First-principles data

[DFT-r2SCAN] AlReSi (P4/nmm), interstitial H atom (remark: may include the filling of a band): H binding energy (one added atom) = -1.51 eV
[DFT-r2SCAN] AlFe2B2 (P4/mbm): highest magnetic moment on any atom = 1.57 μB, volume magnetization μ_0M = 0.79 T, absolute value of the spin polarization at E_F = 86 %, ferromagnetic stabilization energy relative to the lowest competing magnetic order = 20 meV per magnetic atom; vs observed: AlFe2B2 (Cmmm): net moment 0.48 μB/atom (at 2 K, by magnetometry, on a single crystal); AlFe2B2 (Cmmm): ordered moment 1.3 μB (for Fe, 8 K, neutron powder diffraction)